Calculated properties

PBEsol predicts that ordered Sc0.5Ga0.5N [Imma, #74] has a volume of 10.4 Å³ per atom.

LDA predicts that In2Ga3P5 [R3m] has a volume of 21.8 Å³ per atom.

r2SCAN gives ZrCrN2 [P4/mmm] (+2.25% biaxial strain in the (001) plane) a volume of 11.3 Å³ per atom.

PBE predicts that ordered Mg0.125Zn0.875O [Pm, #6] (+0.8% (010) biaxial strain) has a volume of 12.5 Å³ per atom.

SevenNet-0 (machine-learned potential) gives CoPb3S4 [Cmmm, #65] (remark: not the ground state) a volume of 23.5 Å³ per atom.

MACE-MPA-0 (machine-learned potential) gives MnRh6Co [P-6m2, #187] (uniaxially strained by -2.4% along [1-100]) a volume of 13.6 Å³ per atom.

PBEsol predicts that SrZnOsO4 [I4mm] (at 1.5 GPa) has a volume of 12.7 Å³ per atom.

LAK predicts that MnPtNi2 [C2/m, #12] has a volume of 13.5 Å³ per atom.

As measured, Rb2KInF6 (Fm-3m) has a volume of 18.78 Å³/atom (298 K, diffraction). PBEsol predicts that cubic Rb2KInF6 has a volume of 19.0 Å³ per atom.

PBE gives WVO4 [P2/m, #10] a volume of 10.8 Å³ per atom.

MACE-MPA-0 (machine-learned potential) gives Mg2InPO2 [I4/mmm, #139] a volume of 14.6 Å³ per atom.

Experiment gives ScN (Fm-3m) a volume of 11.46 Å³/atom (diffraction). r2SCAN gives rock-salt ScN a volume of 11.5 Å³ per atom.

PBEsol predicts that ordered In0.5Ga1.5O3 [Cm, #8] (pressure: 4.5 GPa) has a volume of 10.7 Å³ per atom.

PET-MAD-S 1.6 (machine-learned potential) gives ordered In0.25Ga0.25Sc0.5N [I-4, #82] (pressure: 10 GPa) a volume of 13.1 Å³ per atom.

PBE gives MgCd2Zn3O6 [C222, #21] (-1% (010) biaxial strain) a volume of 13.7 Å³ per atom.

SevenNet-l3i5 (machine-learned potential) gives Mn3Ga [P21/m, #11] (+1% (010) biaxial strain) (remark: doubtful) a volume of 12.2 Å³ per atom.

PBEsol gives MgZnTe2 [P-4m2] a volume of 30.5 Å³ per atom.

PBE gives ordered Hf0.25Ti0.75O2 [Cm, #8] a volume of 12.9 Å³ per atom.

rigid-ion Morse (force field) predicts that ordered Ge0.75Si0.25O2 [C2/m, #12] (uniaxially strained by +2.25% along [100]) has a volume of 9.2 Å³ per atom.

PBEsol predicts that Zr5Al2C3 [R-3m] has a volume of 16.2 Å³ per atom.

MACE-MPA-0 (machine-learned potential) predicts that AlInGa4P4As2 [Cm, #8] (-1% (100) biaxial strain) has a volume of 22.3 Å³ per atom.

SevenNet-0+D3(BJ) (machine-learned potential) gives ordered In0.125Ga0.875Se [P3m1, #156] a volume of 25.4 Å³ per atom.

As measured, unstrained MgS (Fm-3m) has a volume of 17.61 Å³/atom (diffraction). r2SCAN gives zincblende MgS (uniaxially strained by -0.75% along [111]) a volume of 22.6 Å³ per atom.

Measurements on CsCuCl3 (P6122) at ambient pressure find a volume of 26.94 Å³/atom (diffraction). CHGNet 0.3.0 (machine-learned potential) predicts that high-temperature hexagonal CsCuCl3 (pressure: 1.5 GPa) has a volume of 25.6 Å³ per atom.

PET-MAD-S 1.6 (machine-learned potential) gives chalcostibite-type CuSbSe2 a volume of 24.2 Å³ per atom.

PBE gives SrPd2As2 [I4/mmm] a volume of 20.4 Å³ per atom.

Measurements on unstrained Ti5Ge3 (P63/mcm) find a volume of 16.06 Å³/atom (diffraction). PBEsol predicts that Ti5Ge3 [P63/mcm, #193] (-1% (0001) biaxial strain) has a volume of 15.4 Å³ per atom.

PBE+D3(BJ) predicts that In4TeSe2S [P3m1] has a volume of 30.0 Å³ per atom.

PBE gives Pd7Al2Ga2 [P-6m2, #187] a volume of 15.9 Å³ per atom.

MACE-MPA-0+D3(BJ) (machine-learned potential) gives ordered GeZr0.5Ti0.5O4 [P2, #3] (-1.5% (001) biaxial strain) a volume of 11.7 Å³ per atom.

PET-OMat-S (machine-learned potential) gives Hf3NbN4 [C2/m, #12] (+1.2% (010) biaxial strain) a volume of 11.7 Å³ per atom.

PET-OMat-S (machine-learned potential) gives ordered Hf0.5Zr0.5NbN2 [Pmm2, #25] (+2% (001) biaxial strain) a volume of 11.7 Å³ per atom.